As measured, Ta6Co16Si7 (Fm-3m) has a = 11.222 Å (Th6Mn23 type (G phase)). Calculations on Ta6Co16Si7 (space group Fm-3m) with DFT (PBE) yield a lattice constant a of 11.16 Å.
With DFT (PBE), we obtain for La10MnGa3 (space group P63/mmc, #194) a lattice constant a of 10.16 Å and a lattice constant c of 9.691 Å.
With PBE+D3(BJ), we obtain for SnPtS4 (space group P2/m, #10) ((001) in-plane biaxial strain of -2%) a lattice constant a of 5.194 Å, a lattice constant b of 3.556 Å, a lattice constant c of 6.308 Å, a density of 6.302 g/cm³, a mean distance to the nearest neighbour of 2.423 Å and a shortest distance from S to its first shell of neighbours of 2.390 Å.
Calculations on CuAu-ordered Ga0.5In0.5P (space group P-4m2, #115) with DFT (PBEsol) yield a lattice constant a of 3.988 Å, a lattice constant c of 5.690 Å, a density of 4.522 g/cm³, a mean distance to the nearest neighbour of 2.417 Å, a shortest distance from P to its first shell of neighbours of 2.382 Å and a longest distance from P to its first shell of neighbours of 2.522 Å.
With rVV10, we obtain for AlBAs2 (space group P-3m1, #164) a lattice constant a of 3.482 Å, a lattice constant c of 14.41 Å, a density of 4.117 g/cm³ and a mean distance to the nearest neighbour of 2.209 Å.
Calculations on CdSnO2 (space group P4/nmm, #129) with r2SCAN+D3(BJ) yield a lattice constant a of 4.011 Å, a lattice constant c of 7.908 Å, a density of 6.869 g/cm³, a mean distance to the nearest neighbour of 2.223 Å, a shortest distance from Cd to its first shell of neighbours of 2.207 Å and a longest distance from Cd to its first shell of neighbours of 2.207 Å.
Calculations on Pt2Ni2SiGe3 (space group Pm, #6) with r2SCAN meta-GGA yield a lattice constant a of 5.480 Å, a lattice constant b of 3.576 Å, a lattice constant c of 5.983 Å, a density of 10.67 g/cm³, a mean distance to the nearest neighbour of 2.395 Å and a β of the conventional cell of 90.48 °.
With DFT (PBEsol), we obtain for ordered Sc0.5Ga0.5N (space group Fd-3m, #227) a lattice constant a of 8.707 Å, a density of 5.744 g/cm³ and a mean distance to the nearest neighbour of 2.162 Å.
Experiment gives SrCu3Mn4O12 (Im-3) a = 7.336 Å (CaCu3Mn4O12 type). Calculations on SrCu3Mn4O12 (space group Im-3) with PBE+U yield a lattice constant a of 7.448 Å.
With DFT (PBE), we obtain for Ti4GaAl3 (space group Pmmm) (+1.5% biaxial strain in the (010) plane) a lattice constant a of 2.867 Å, a lattice constant b of 5.582 Å, a lattice constant c of 8.209 Å, a density of 4.324 g/cm³, a mean distance to the nearest neighbour of 2.790 Å and a shortest distance from Ga to its first shell of neighbours of 2.791 Å.
As measured, AlN (cph, P63mc) at ambient pressure has a density of 3.27 g/cm³ (from lattice parameter). As measured, AlN (wurtzite, P63mc) at ambient pressure has a = 3.112, c = 4.981 Å. Calculations on AlN (aluminum nitride) (under 3 GPa) with DFT (PBE) yield a lattice constant a of 3.117 Å, a lattice constant c of 4.996 Å, a density of 3.238 g/cm³, a mean distance to the nearest neighbour of 1.895 Å, a shortest distance from Al to its first shell of neighbours of 1.895 Å and a longest distance from Al to its first shell of neighbours of 1.906 Å.
With PBE+U, we obtain for LuEu2Rh2Si3 (space group Cmcm, #63) a lattice constant a of 4.148 Å, a lattice constant b of 11.96 Å and a lattice constant c of 13.72 Å.
Calculations on TaNb4VN6 (space group P-6, #174) (uniaxially strained by +2% along [1-100]) with r2SCAN meta-GGA yield a lattice constant a of 5.247 Å, a lattice constant c of 5.716 Å, a density of 8.495 g/cm³, a mean distance to the nearest neighbour of 2.075 Å, a shortest distance from Nb to its first shell of neighbours of 2.033 Å and a longest distance from Nb to its first shell of neighbours of 2.161 Å.
With DFT (PBEsol), we obtain for In4SbAs2P (space group P-42m, #111) a lattice constant a of 6.156 Å, a lattice constant c of 6.131 Å, a density of 5.445 g/cm³, a mean distance to the nearest neighbour of 2.625 Å, a shortest distance from As to its first shell of neighbours of 2.652 Å and a longest distance from As to its first shell of neighbours of 2.652 Å.
Calculations on ordered Mg0.5Zn0.5O (space group R-3m, #166) ((0001) in-plane biaxial strain of -2%) with DFT (PBE) yield a lattice constant a of 2.981 Å, a lattice constant c of 14.98 Å, a density of 5.258 g/cm³, a mean distance to the nearest neighbour of 2.113 Å, a shortest distance from Mg to its first shell of neighbours of 2.099 Å and a longest distance from Mg to its first shell of neighbours of 2.099 Å.
Calculations on SrInGe (space group Pnma, #62) (uniaxially strained by +1% along [100]) with DFT (PBEsol) yield a lattice constant a of 7.584 Å, a lattice constant b of 4.457 Å, a lattice constant c of 9.349 Å, a density of 5.782 g/cm³, a mean distance to the nearest neighbour of 2.950 Å and a shortest distance from Sr to its first shell of neighbours of 3.233 Å.
Calculations on NbW3Mo2 (space group Amm2, #38) (uniaxially strained by +1.5% along [010]) with r2SCAN meta-GGA yield a lattice constant a of 3.175 Å, a lattice constant b of 4.584 Å, a lattice constant c of 13.40 Å, a density of 14.24 g/cm³, a mean distance to the nearest neighbour of 2.724 Å and a shortest distance from Mo to its first shell of neighbours of 2.704 Å.
With PBE+D3(BJ), we obtain for Ge5SiP6 (space group Cm, #8) (uniaxially strained by +2.4% along [100]) a lattice constant a of 14.81 Å, a lattice constant b of 3.638 Å, a lattice constant c of 9.014 Å, a density of 3.994 g/cm³, a mean distance to the nearest neighbour of 2.344 Å and a shortest distance from Ge to its first shell of neighbours of 2.358 Å.
Measurements on CuO (C2/c) at ambient pressure find a density of 6.4 g/cm³ (293 to 298 K). Calculations on CuO (cupric oxide) (space group P63/mmc, #194) (under 2.5 GPa) with DFT (PBEsol) yield a lattice constant a of 3.172 Å, a lattice constant c of 16.13 Å, a density of 5.638 g/cm³, a mean distance to the nearest neighbour of 1.833 Å and a mean distance from the O site to its first shell of neighbours of 2.096 Å.
With PBE+D3(BJ), we obtain for SeS2 (selenium disulfide) (space group C2, #5) (under 2 GPa) a lattice constant a of 6.794 Å, a lattice constant b of 4.023 Å, a lattice constant c of 9.362 Å, a density of 3.715 g/cm³, a mean distance to the nearest neighbour of 2.146 Å and a shortest distance from Se to its first shell of neighbours of 2.289 Å.
Calculations on ordered Sn0.5Si0.5C (space group R3m, #160) ((0001) in-plane biaxial strain of +2.4%) with DFT (PBEsol) yield a lattice constant a of 3.402 Å, a lattice constant c of 16.26 Å, a density of 5.221 g/cm³, a mean distance to the nearest neighbour of 1.969 Å, a shortest distance from C to its first shell of neighbours of 1.856 Å and a longest distance from C to its first shell of neighbours of 2.200 Å.
Calculations on Sn3PbSe2Te2 (space group I4/mmm, #139) ((001) in-plane biaxial strain of -1.5%) with DFT-LDA yield a lattice constant a of 6.005 Å, a lattice constant c of 12.22 Å, a density of 7.361 g/cm³, a mean distance to the nearest neighbour of 3.003 Å, a shortest distance from Se to its first shell of neighbours of 3.003 Å and a longest distance from Se to its first shell of neighbours of 3.054 Å.
With DFT (PBE), we obtain for CoPdNi (space group P3m1, #156) a lattice constant a of 2.632 Å, a lattice constant c of 6.295 Å, a density of 9.849 g/cm³, a mean distance to the nearest neighbour of 2.508 Å, a shortest distance from Ni to its first shell of neighbours of 2.446 Å and a longest distance from Ni to its first shell of neighbours of 2.674 Å.
Calculations on TaMoS3Se (space group P-3m1, #164) (uniaxially strained by -1.2% along [11-20]) with PBE+D3(BJ) yield a lattice constant a of 3.257 Å, a lattice constant c of 24.37 Å, a density of 6.760 g/cm³, a mean distance to the nearest neighbour of 2.448 Å, a shortest distance from S to its first shell of neighbours of 2.417 Å and a longest distance from S to its first shell of neighbours of 2.443 Å.
Experimentally, SiC (phase not stated) has a density of 3.16 g/cm³. Calculations on SiC (silicon carbide) (space group P-6m2, #187) (P-6m2 symmetry prior to optimization) with rev-vdW-DF2 yield a lattice constant a of 3.097 Å, a lattice constant c of 6.644 Å, a density of 2.412 g/cm³, a mean distance to the nearest neighbour of 1.788 Å and a shortest distance from Si to another atom of 1.788 Å.
With DFT (PBE), we obtain for HfZrGe2O8 (space group I-4, #82) (under 2.5 GPa) a lattice constant a of 4.896 Å, a lattice constant c of 10.59 Å, a density of 7.103 g/cm³, a mean distance to the nearest neighbour of 1.857 Å, a shortest distance from Ge to its first shell of neighbours of 1.800 Å and a longest distance from Ge to its first shell of neighbours of 1.801 Å.
With DFT (PBE), we obtain for HfSi2O6 (space group C2) (-0.8% biaxial strain in the (001) plane) a lattice constant a of 9.822 Å, a lattice constant b of 4.971 Å, a lattice constant c of 5.898 Å, a density of 3.815 g/cm³, a mean distance to the nearest neighbour of 1.665 Å and a shortest distance from Si to its first shell of neighbours of 1.626 Å.
In the lab, unstrained CeCu2Ge2 (I4/mmm) shows a = 4.17, c = 10.2 Å (X-ray powder diffraction). With DFT (PBE), we obtain for CeCu2Ge2 (space group I4/mmm, #139) ((001) in-plane biaxial strain of +2.25%) a lattice constant a of 4.258 Å, a lattice constant c of 9.980 Å, a density of 7.570 g/cm³, a mean distance to the nearest neighbour of 2.626 Å, a shortest distance from Ce to its first shell of neighbours of 3.259 Å and a longest distance from Ce to its first shell of neighbours of 3.280 Å.
With DFT (PBE), we obtain for Ba5FeAl8 (space group C2/m, #12) a lattice constant a of 10.42 Å, a lattice constant b of 6.050 Å, a lattice constant c of 12.68 Å and a β of the conventional cell of 105.8 °.
With DFT (PBEsol), we obtain for InHF2 (space group P4/mmm, #123) a lattice constant a of 4.202 Å, a lattice constant c of 3.676 Å, a density of 3.936 g/cm³, a mean distance to the nearest neighbour of 1.969 Å, a shortest distance from F to its first shell of neighbours of 2.101 Å and a longest distance from F to its first shell of neighbours of 2.101 Å.
Calculations on ReRu (space group P3m1, #156) ((0001) in-plane biaxial strain of -3%) with DFT (PBEsol) yield a lattice constant a of 2.644 Å, a lattice constant c of 22.05 Å, a density of 17.87 g/cm³, a mean distance to the nearest neighbour of 2.644 Å, a shortest distance from Re to its first shell of neighbours of 2.644 Å and a longest distance from Re to its first shell of neighbours of 2.770 Å.
Calculations on ZrTi3Si4 (space group Pmm2) (at 5 GPa) with DFT (PBE) yield a lattice constant a of 3.669 Å, a lattice constant b of 7.623 Å, a lattice constant c of 4.269 Å, a density of 4.828 g/cm³, a mean distance to the nearest neighbour of 2.622 Å and a shortest distance from Si to its first shell of neighbours of 2.589 Å.